Simulation summary

| crystal | symmetry | case | functional | remark | result | experiment |
|---|---|---|---|---|---|---|
| ZrTi$_3$O$_8$ | P2/m, No. 10 | biaxially strained by -2% in the (010) plane | r2SCAN meta-GGA | - | lowest zone-center optical phonon frequency (negative if imaginary) -107.9 cm^-1; mean clamped-ion dielectric constant 6.425; n$_∞$ (orientational average) 2.535 | - |
| NiPdGe | P4/nmm | - | DFT (PBE) | doubtful | density of states N(E) averaged over approximately E$_F$ ± 0.2 eV 0.159 states/eV per atom | - |
| BaSr2Hf3O9 | P4/mmm | - | DFT (PBEsol) | - | calculated E$_g$ 3.60 eV | - |
| H2MnFeO4 | Pmc21 | -1.5% uniaxial strain along [010], other dimensions held | DFT (PBEsol) | doubtful: the cell isn't fully relaxed | net magnetization 0.10 μ_B/atom | - |
| tetragonal ZrO$_2$ | - | under uniaxial strain of +2.4% in the [001] direction | MACE-MPA-0 (machine-learned potential) | - | average volume per atom 12.0 Å3/atom | unstrained ZrO2 (P42/nmc): volume = 11.16 Å³/atom (diffraction) |
| SiP | - | sheet, on the lattice of GeP | r2SCAN+D3(BJ) | - | calculated minimum direct energy gap 1.966 eV | - |
| FeZn$_{13}$ | C2/m, No. 12 | biaxially strained by -0.8% in the (001) plane | DFT (PBEsol) | - | average volume per atom 13.6 Å3/atom | unstrained FeZn13 (C2/m): volume = 14.66 Å³/atom (293 K, diffraction) |
| Sr$_3$Hf$_2$ZrO$_9$ | P4/mmm, No. 123 | +3% equibiaxial strain in (001), other strain components zero | r2SCAN meta-GGA | - | strain energy 30.88 meV/atom; average in-plane stress (σ$_{xx}$ + σ$_{yy}$)/2 (tensile > 0) 11.19 GPa | - |
| Ga2SeS | P-6m2 | P-6m2 order with 0% unlike pairs | PBE+D3(BJ) | - | ΔE relative to the P$\bar{6}$m2 ordered structure (33% unlike pairs) -0.498 meV/atom | - |
| WS2 | P63/mmc | +1% biaxial strain in the (0001) plane | PBE+D3(BJ) | - | static dielectric constant ε$_0$ 11.7 | - |
| NbWMo$_2$S$_8$ | Pmm2, No. 25 | +1.5% [100]/[001] shear strain | rev-vdW-DF2 | - | density of states N(E) averaged over approximately E$_F$ ± 0.4 eV 0.301 states/eV per atom; strain energy 0.989 meV/atom; shear stress 1.182 GPa | - |
| PbAs2O6 | P-31m | - | DFT-LDA | - | calculated minimum direct energy gap 2.436 eV | - |
| PbCdSeTe | P3m1 | - | DFT-LDA | - | hole effective mass m$_h$* harmonically averaged over directions 0.524 m_e | - |
| L10 PtPd | P4/mmm | - | PET-OMat-S (machine-learned potential) | - | average volume per atom 15.4 Å3/atom | - |
| Bi$_2$InGaO$_6$ | P$\bar{6}$m2, No. 187 | at a pressure of 3 GPa | SCAN | - | calculated minimum direct energy gap 2.214 eV | - |
| CdZnTe$_2$ | R3m, No. 160 | +2% equibiaxial strain in (0001), other strain components zero | PET-OMat-S (machine-learned potential) | without LO-TO splitting | highest phonon wavenumber at q = 0 (without LO–TO splitting) 156 cm^-1 | - |
| MgCd2ZnS4 | R3m | - | LAK | doubtful: it includes the strain energy of another functional's geometry | E$_{form}$ -1.15 eV per atom | - |
| NaAlH$_4$ | I4$_1$/a, No. 88 | - | PBEsol+D3(BJ) | - | average volume per atom 10.3 Å3/atom | volume = 11.92 Å³/atom (diffraction) |
| ZrGeO$_4$ | P2$_1$/m, No. 11 | - | SevenNet-l3i5 (machine-learned potential) | - | average volume per atom 12.0 Å3/atom | ZrGeO4 (I41/a): volume = 10.41 Å³/atom (diffraction) |
| GaAl$_2$PAs$_2$ | P3m1, No. 156 | at a pressure of 3 GPa | DFT (PBEsol) | - | static dielectric constant ε$_0$ 11.8 | - |
| HfSiC2 | P63mc | +1.5% biaxial strain in the (0001) plane | DFT (PBEsol) | - | calculated minimum direct energy gap 1.060 eV | - |
| Li$_3$AuI$_4$ | I4/mmm, No. 139 | - | PET-MAD-S 1.6 (machine-learned potential) | - | isotropic shear modulus μ (Hill approximation) 12.21 GPa; Young's modulus (Voigt–Reuss–Hill average) 31.69 GPa; elastic modulus C$_{11}$ 57.38 GPa; elastic modulus C$_{12}$ 23.46 GPa; elastic modulus C$_{13}$ 16.95 GPa; elastic modulus C$_{33}$ 26.57 GPa | - |
| ScAlN$_2$ | P3m1, No. 156 | - | optB88-vdW | - | average volume per atom 12.6 Å3/atom | - |
| weberite-type Y$_3$TaO$_7$ | C222$_1$, No. 20 | - | DFT (PBE) | - | electron effective mass m* 1.16 m_e | - |
| antiperovskite Y3TlC | Pm-3m | - | HSE06 hybrid DFT | - | calculated E$_g$ 0.00 eV | - |
| Fe$_2$Ir$_3$PdNi$_2$ | Pmm2, No. 25 | - | PET-OMat-S (machine-learned potential) | not the ground state | E$_{form}$ -0.02 eV per atom | - |
| YScN2 | P4/mmm | - | revPBE | doubtful: it includes the strain energy of another functional's geometry | E$_{form}$ -1.56 eV per atom | - |
| SrHfN$_2$ | P4/nmm, No. 129 | at a pressure of 20 GPa | revTPSS | - | electron effective mass m* 0.25 m_e | - |
| MgCuO2 | Pm | - | SevenNet-0 (machine-learned potential) | - | lowest zone-center optical phonon frequency (negative if imaginary) 35.30 cm^-1 | - |
| LaMn$_2$Ge$_2$ | I4/mmm, No. 139 | - | DFT-LDA | - | average volume per atom 17.0 Å3/atom | - |
| GeSiO$_4$ | P2$_1$, No. 4 | under uniaxial strain of +1.5% in the [100] direction | GLLB-SC | - | calculated minimum direct energy gap 7.974 eV | - |
| In3PSb2 | P3m1 | on the lattice of In3AsSb2 | DFT (PBEsol) | - | average nearest-neighbour interatomic distance 2.709 Å; mean distance d$_{avg}$ of the 4 nearest atoms from the P site 2.669 Å | - |